Calculations on the (001) surface of CoCu in P2/m (6.1 Å film) with WC yield a calculated E_gap of 0.00 eV. Calculations on a (10-10) film of TaMo3N4 (about 7 Å thick) with DFT (LDA) yield a calculated E_gap of 0.00 eV. With PBE0@PBE, we obtain for NbY3O7 in Cmcm, #63 a calculated E_gap of 5.55 eV. Calculations on TiVGeSi3 in C2 with PBE+rVV10L yield a calculated E_gap of 0.00 eV. With HSE06@PBE, we obtain for a nanosheet of InBi2SbS2Te4 in Pm, #6 (2 monolayers) a calculated E_gap of 0.88 eV. Calculations on CuAlTe2 in I-42d with DFT-PBEsol yield a calculated E_gap of 0.96 eV. As measured, it has a band gap of 2.06 eV (chalcopyrite, 300 K). Calculations on the (001) face of β-PtI2 (slab thickness = 10.2 Å) with HSE06@PBE yield a calculated E_gap of 1.16 eV. With r²SCANh, we obtain for CaBaZr2O6 in P4/mmm a calculated E_gap of 4.63 eV. With PBE0@PBE, we obtain for MgCdZn2S4 in P3m1 a calculated E_gap of 3.53 eV. With HSE06@PBE, we obtain for a nanosheet of GaS in R-3m, #166 (3 monolayers) a calculated E_gap of 2.66 eV. Measurements on GaS (3-layer polytype, R-3m) find a band gap of 2.55 eV (film, room-temperature photoluminescence). Calculations on the (001) face of CoIrGeSi in P2_1, #4 (slab thickness = 9.6 Å) with DFT (LDA) yield a calculated E_gap of 0.00 eV. With vdW-DF-cx, we obtain for ordered Ga0.75Al0.25N in C2/m, #12 a calculated E_gap of 0.96 eV. As measured, Ga0.75Al0.25N (alloy, amorphous) has an optical gap of 4.1 eV (film, from transmission cutoff near 300 nm, UV-visible transmission). With DFT-PBEsol, we obtain for MnYSi in P4/nmm, #129 a calculated E_gap of 0.00 eV. Calculations on PtPdSc2Sb2 in P-4m2, #115 with DFT-HSE06 yield a calculated E_gap of 0.53 eV. With DFT-r2SCAN, we obtain for the (100) surface of Sb2BiBrI2 in P21 (8.7 Å film) a calculated E_gap of 1.31 eV. Calculations on 2H-WTe2 with HSE06@PBE (remark: doubtful: the step to a band edge, which was taken from another method's bands, may not hold here) yield a calculated E_gap of 1.21 eV. In the lab, WTe2 (1T', 6-layer polytype) shows a band gap of 0.06 eV (quantum spin Hall monolayer on bilayer graphene/6H-SiC, scanning tunneling spectroscopy).